- BaFCl (P4/nmm), on the lattice of PbFCl: GLLB-SC mean electron mass 0.51 electron masses
- hexagonal ordered W₀.₇₅Mo₀.₂₅S₂ (No. 187), +1.2% shear strain between [0001] and [11-20]: rVV10 energy relative to the unstrained cell 0.120 meV/atom, shear stress 0.169 GPa
- ZrHf₂S₃Se₃, free-standing 2D crystal, +0.5% uniaxial strain along a shortest lattice vector: PBEsol transverse strain in the plane -0.096 %
- hexagonal TiMoC₂ (No. 187): r2SCAN lowest optical phonon at the zone centre (negative if imaginary) 285.6 cm⁻¹
- CsAgF2 (P4/mmm): GW (G0W0 from PBE) calculated band gap 3.62 eV
- Ti3GeO8 (Cmmm), +2.4% biaxial strain in the (010) plane, other dimensions held: PBE hole mass (harmonic mean over directions) 2.164 m_e, energy relative to the unstrained cell 20.38 meV/atom, mean in-plane stress, positive in tension 12.40 GPa
- tetragonal PbTiO3 (P4mm), -2.4% biaxial strain in the (110) plane: PET-MAD-S 1.6 (machine-learned potential) (remark: doubtful: it relaxed to a cell whose proportions differ from the given one's by over 8%) volume 12.6 Å³ per atom [expt.: unstrained PbTiO3 (P4mm): volume = 12.67 Å³/atom (158 K, diffraction)]
- rhombohedral SnAl₂CaO₆ (No. 155), at 15 GPa: CHGNet 0.3.0+D3(BJ) (machine-learned potential) volume 9.4 Å³ per atom